Computed values

crystal & space group & system & method & remark & result & expt. \\
\hline
CrLaGe$_3$ & P6$_3$/mmc & +1.5% axial strain in the [11$\bar{2}$0] direction & PET-OMat-S (machine-learned potential) & - & volume 19 Å³ per atom & unstrained CrLaGe3 (P63/mmc): volume 19.20 Å³/atom (295 K, diffraction) \\
Chevrel phase CaMo$_6$S$_8$ & - & - & rev-vdW-DF2 & doubtful & density of states within about 0.4 eV of the Fermi level 0.453 states/eV per atom & - \\
Ca2TaSnO6 & P4/mmm & - & GGA-PBE & - & volume 14 Å³ per atom & - \\
PdPtTe$_4$ & P2$_1$/c & +2.4% axial strain in the [001] direction & HSE06 hybrid DFT & - & theoretical band gap 0.0 eV & - \\
TaLa$_3$O$_7$ & Cmmm & (001)-plane biaxial strain: +0.5% & GGA-PBE & - & lattice constant a 7.776 Å; lattice constant b 11.22 Å; lattice constant c 3.956 Å; density 6.828 g/cm³; mean distance to the nearest neighbour 2.178 Å; shortest distance from Ta to its first shell of neighbours 1.978 Å & - \\
Al$_6$MoTi & P4/mmm & - & MACE-MPA-0 (machine-learned potential) & - & volume 15 Å³ per atom & - \\
Zr2TiMoTe8 & P2/m & - & DFT-LDA & - & volume 26 Å³ per atom & - \\
Zn & I$\bar{4}$3d & - & r2SCAN meta-GGA & - & volume 15 Å³ per atom & Zn (P63/mmc): volume 15.21 Å³/atom (diffraction) \\
Tl$_3$AsO$_3$ & R3m & - & GGA-PBE & - & volume 23 Å³ per atom & - \\
ordered Cd$_{0.25}$Zn$_{0.75}$S$_{0.25}$Te$_{0.75}$ & Pm & (001) plane strained biaxially by +2%, remaining dimensions unchanged & Stillinger-Weber (force field) & - & energy relative to the unstrained cell 8.838 meV/atom; mean in-plane stress, positive in tension 2.473 GPa & - \\
AlBiLa$_2$O$_6$ & P4/mmm & - & MACE-MPA-0 (machine-learned potential) & - & volume 14 Å³ per atom & - \\
SnSi$_2$ & Fm$\bar{3}$m & - & GGA-PBE & - & density 4.124 g/cm³; mean distance to the nearest neighbour 2.838 Å; lattice constant a 6.555 Å; shortest distance from Sn to another atom 2.838 Å & - \\
ordered Ta$_{0.5}$Nb$_{0.5}$Ru & P4/mmm & - & PET-OMat-S (machine-learned potential) & - & elastic constant C44 68.57 GPa; Poisson's ratio (Hill average) 0.350; longitudinal speed of sound in a polycrystal 5.159 km/s; transverse speed of sound in a polycrystal 2.477 km/s; elastic Debye temperature 327.9 K & - \\
Ni$_3$PtSi$_4$ & Pm & (001)-plane biaxial strain: +1% & GGA-PBE & - & volume 13 Å³ per atom & - \\
Na$_6$Cl$_5$Br & Cmmm & - & SevenNet-l3i5 (machine-learned potential) & - & bulk modulus 23 GPa & - \\
TiPbO$_3$ & - & atomically thin sheet & GGA-PBEsol & - & hole mass (harmonic mean over directions) 1.862 m_e; mean in-plane Young's modulus of the sheet 93.34 N/m & - \\